Q: What does r2SCAN+rVV10 give for Zn3PI2Br [Pm]?
A: The bulk modulus is 34 GPa.

Task: estimate the DFT (r2SCAN) result for Ta3HfN6 [P2_1/m].
Answer: bulk modulus 328 GPa

Q: What does DFT (r2SCAN) give for Ni6SiS2 [I-4m2]?
A: The bulk modulus is 170 GPa.

Q: What does r2SCAN+U give for Li3Cr2(PO4)2F2 [P-1]?
A: The bulk modulus is 84 GPa.

Q: What does DFT (r2SCAN) give for TaFe2B2 [Pmc21]?
A: The bulk modulus is 249 GPa.

Task: estimate the r2SCAN+U result for Y24Cu7MoO48 [P1].
Answer: bulk modulus 150 GPa

Q: What does DFT (r2SCAN) give for Tc3Ni9Ga3Al [P4/mmm]?
A: The bulk modulus is 207 GPa.

Q: What does DFT (r2SCAN) give for PdBaGe2 [Pmmn]?
A: The bulk modulus is 58 GPa.

Task: estimate the DFT (r2SCAN) result for ordered CdTe0.875S0.125 [F-43m].
Answer: bulk modulus 42 GPa

Q: What does DFT (r2SCAN) give for Ru2ScSb [Fm-3m]?
A: The bulk modulus is 198 GPa.

Task: estimate the r2SCAN+rVV10 result for GaNb3 [P4_2/n].
Answer: bulk modulus 175 GPa
Measurements on GaNb3 (Pm-3n) find a bulk modulus of 198 GPa (powder).

Task: estimate the DFT (r2SCAN) result for TiCu4Te4 [I-42m].
Answer: bulk modulus 57 GPa

Q: What does DFT (r2SCAN) give for PdMnGe [P-62m]?
A: The bulk modulus is 119 GPa.

Q: What does DFT (r2SCAN) give for Nb2Sr4O9 [P6_3/m]?
A: The bulk modulus is 94 GPa.

Q: What does DFT (r2SCAN) give for Ir4Cu3CaO12 [Im-3]?
A: The bulk modulus is 241 GPa.

Q: What does r2SCAN+rVV10 give for In2Ba5Sb6 [Pbam]?
A: The bulk modulus is 34 GPa.

Task: estimate the r2SCAN+rVV10 result for KNi2In9 [P6/mmm].
Answer: bulk modulus 54 GPa

Task: estimate the r2SCAN+rVV10 result for Li3TeSe3Cl [R3m].
Answer: bulk modulus 23 GPa

Q: What does DFT (r2SCAN) give for La4FeSi5O18 [Pm]?
A: The bulk modulus is 61 GPa.

Q: What does DFT (r2SCAN) give for ZnHf2B2 [P-6m2]?
A: The bulk modulus is 149 GPa.

Q: What does DFT (r2SCAN) give for Ir7CdMg8F48 [R-3]?
A: The bulk modulus is 30 GPa.

Q: What does DFT (r2SCAN) give for Y3As2S [Immm]?
A: The bulk modulus is 86 GPa.

Task: estimate the DFT (r2SCAN) result for Al2PbO5 [Cmcm].
Answer: bulk modulus 152 GPa

Q: What does DFT (r2SCAN) give for Er2InTe [R-3m]?
A: The bulk modulus is 61 GPa.

Q: What does r2SCAN+rVV10 give for D019 Ti3Ga [P63/mmc]?
A: The bulk modulus is 128 GPa.

Task: estimate the DFT (r2SCAN) result for Ta3W4 [I4/mmm].
Answer: bulk modulus 266 GPa

Q: What does DFT (r2SCAN) give for FeSi [Pm-3m]?
A: The bulk modulus is 273 GPa.
As measured, it has a bulk modulus of 225 GPa (powder, experimental equation of state to 67 GPa).

Task: estimate the DFT (r2SCAN) result for PdBa4O6 [R-3c].
Answer: bulk modulus 84 GPa

Task: estimate the r2SCAN+rVV10 result for NiIn31Te16S32 [Cm].
Answer: bulk modulus 20 GPa

Q: What does r2SCAN+rVV10 give for CeThSi [I4/mmm]?
A: The bulk modulus is 83 GPa.

Q: What does DFT (r2SCAN) give for AlTa4C2 [Cmcm]?
A: The bulk modulus is 240 GPa.

Task: estimate the DFT (r2SCAN) result for Pd2Nb [Immm].
Answer: bulk modulus 211 GPa